First-principles data

| Crystal | Space group | Theory | Theoretical band gap [eV] | lab value |
|---|---|---|---|---|
| Pd2ZnAl8 | C2/m | r2SCAN | 0.00 | - |
| Co5Zn3 | Cmmm | r2SCAN | 0.00 | - |
| anhydrite (CaSO4) | Cmcm | HSE06 | 8.09 | - |
| CrZnAsO6 | P4_2nm | HSE06 | 1.10 | - |
| FeMg3O4 | P2_1/m | HSE06 | 2.89 | - |
| C12H11N5O2S | Pc | HSE06 | 2.55 | - |
| CrCaO3 | P-1 | r2SCAN+U | 0.51 | - |
| CaTlSeBr | R3m | HSE06 | 2.95 | - |
| La6AsP5 | C2/m | HSE06 | 0.09 | - |
| Co3ScGe2 | C2/m | HSE06 | 0.00 | - |
| Hf2ON2 | P1 | HSE06 | 3.17 | - |
| cubic dicalcium germanide | - | r2SCAN | 0.82 | - |
| MgK4Br6 | R-3c | HSE06 | 5.39 | - |
| Li4O18 | P2_1/c | HSE06 | 0.94 | - |
| Fe2Y2CP2 | C2/m | HSE06 | 0.00 | - |
| AcLiSi | P6_3/mmc | HSE06 | 0.00 | - |
| GaRh2Mg2Sc5 | P4/mbm | r2SCAN | 0.00 | - |
| NbK2I4Br2 | C2/m | HSE06 | 1.46 | - |
| Zn7Ag5Y | Imm2 | r2SCAN | 0.00 | - |
| Mg2Au3Zn | P4/mmm | r2SCAN | 0.00 | - |
| TaCuF6 | C2/m | r2SCAN+rVV10 | 1.78 | - |
| PdHg2KBr8 | P-1 | HSE06 | 1.49 | - |
| AuLaOTe | Cmme | r2SCAN | 0.74 | - |
| trinickel tetraselenide | P-1 | HSE06 | 0.00 | Ni3Se4 (C2/m): band gap = 0 eV (metallic, no gap) |
| Y3RhSn3 | C2/m | HSE06 | 0.00 | - |
| YRhPtSi2 | I-4m2 | HSE06 | 0.00 | - |
| KCu4P3O12 | P-1 | HSE06 | 3.75 | - |
| Y7C2Sb3 | Cmmm | r2SCAN | 0.00 | - |
| YZrRu2 | P4/mmm | r2SCAN | 0.00 | - |
| Re2P5 | P-1 | HSE06 | 1.16 | - |
| Bi2KCs2Cl9 | P321 | HSE06 | 4.10 | - |
| Sr2CrCO3F5 | P2_1/c | HSE06 | 5.84 | - |